DFT results

Within DFT-r2SCAN, the (100) facet of yttrium chromite (YCrO$_{3}$) (#62) (11.2 Å film) (remark: not the ground state) is found to have an ionization energy of 4.74 eV. Within DFT (LDA), an ultrathin sheet of rhombohedral indium monoselenide (1 layer) is found to have an ionization energy of 6.23 eV. In the lab, MgO (Fm-3m) shows an ionisation energy of 9.1 eV (UPS). Within DFT-r2SCAN, the (001) facet of magnesium oxide (MgO) (12.5 Å film) is found to have an ionization energy of 5.45 eV. The (001) surface of Mg2ZnO3 (Immm) (9.1 Å film) was studied in DFT-PBE, where its ionization energy equals 4.41 eV. The (010) facet of Al$_{2}$GaIn$_{2}$P$_{5}$ (#8) (6.0 Å film) was studied in DFT-PBE, where its ionization energy equals 5.46 eV. Within RPBE, the (001) facet of hafnium titanate (HfTiO$_{4}$) (#13) (10.3 Å film) is found to have an ionization energy of 5.94 eV. The (11$\bar{2}$0) facet of CdHgSTe (#156) (4.4 Å film) was studied in DFT-HSE06, where its ionization energy equals 6.14 eV. An ultrathin sheet of STeW (#160) (1 layer) was studied in HSEsol (remark: doubtful), where its ionization energy equals 6.22 eV. Within PBE+D3, the (11-20) surface of Al3P2As (P3m1) (7.8 Å film) is found to have an ionization energy of 5.43 eV. A sheet of HgSbSe3 was studied in DFT-PBE, where its ionization energy equals 5.49 eV. The (010) facet of Al$_{3}$As$_{2}$Ga$_{2}$P$_{3}$ (#8) (5.9 Å film) was studied in DFT-PBEsol, where its ionization energy equals 5.43 eV. In experiments on the (110) surface of GaP (F-43m), the ionisation energy is 5.95 eV ((110) face). Within MS2, the (110) facet of gallium phosphide (GaP) (15.4 Å film) is found to have an ionization energy of 5.57 eV. Within DFT-PBEsol, the (001) facet of Al$_{4}$GeO$_{8}$ (#12) (22.7 Å film) is found to have an ionization energy of 6.66 eV. The (11$\bar{2}$0) facet of AlCdInO$_{4}$ (#160) (8.4 Å film) was studied in DFT-PBE, where its ionization energy equals 5.83 eV. An ultrathin sheet of LaScTe$_{3}$ (#156) (1 layer) was studied in DFT (LDA) (remark: doubtful), where its ionization energy equals 5.24 eV. The (110) facet of antifluorite sodium selenide (4.8 Å film) was studied in HSE06@PBE, where its ionization energy equals 5.00 eV. Within DFT-PBEsol, the (110) surface of NbCoPb (F-43m) (10.6 Å film) is found to have an ionization energy of 4.34 eV. Within DFT (LDA), the (11$\bar{2}$0) facet of AlGa$_{2}$InSb$_{4}$ (#156) (11.0 Å film) is found to have an ionization energy of 4.90 eV. When TiO2 (phase not stated) is measured, the ionisation energy is 7.3 eV. Within LAK, the (100) facet of bronze-phase titanium dioxide (5.9 Å film) is found to have an ionization energy of 8.31 eV. An ultrathin sheet of Hf$_{2}$S$_{6}$Zr was studied in WC, where its ionization energy equals 6.38 eV. A sheet of SnGeBi2Sb2Te8 was studied in DFT-r2SCAN (remark: doubtful), where its ionization energy equals 4.98 eV. Within DFT-PBE, the (001) facet of scandium aluminate (ScAlO$_{3}$) (#12) (19.2 Å film) is found to have an ionization energy of 6.05 eV. An ultrathin sheet of tetradymite Bi$_{2}$STe$_{2}$ (2 layers) was studied in DFT-HSE06, where its ionization energy equals 5.57 eV. An ultrathin sheet of BiGeSbSe$_{4}$ was studied in vdW-DF2 (remark: doubtful), where its ionization energy equals 5.02 eV. Within HSE06@PBE, the (10$\bar{1}$0) facet of AsLi$_{6}$Sb (#166) (6.5 Å film) is found to have an ionization energy of 3.68 eV. Within DFT-PBEsol, an ultrathin sheet of BaClPZr (remark: doubtful) is found to have an ionization energy of 3.88 eV. When the (110) surface of InP (F-43m) is measured, the ionisation energy is 5.69 eV (zincblende, (110) face, 300 K, photoemission). Within RPBE+D3(BJ), the (110) facet of indium phosphide (InP) (8.4 Å film) is found to have an ionization energy of 5.30 eV. Within DFT-PBEsol, the (100) facet of titanium orthosilicate (TiSiO$_{4}$) (#65) (9.4 Å film) is found to have an ionization energy of 7.48 eV. Within DFT-r2SCAN, the (11$\bar{2}$0) facet of As$_{4}$In$_{5}$P (#160) (6.4 Å film) is found to have an ionization energy of 5.19 eV. The (100) facet of gallium(III) sulfide (Ga$_{2}$S$_{3}$) (#44) (9.1 Å film) was studied in DFT-HSE06, where its ionization energy equals 6.67 eV. When Ge2SSe (alloy, Pnma) is measured, the ionisation energy is 5.6 eV (XPS). An ultrathin sheet of Ge$_{2}$SSe (#26) (1 layer) was studied in HSE06@PBE, where its ionization energy equals 4.90 eV. The (010) surface of Al5InP3As3 (Cm) (17.9 Å film) was studied in DFT-PBEsol, where its ionization energy equals 5.31 eV.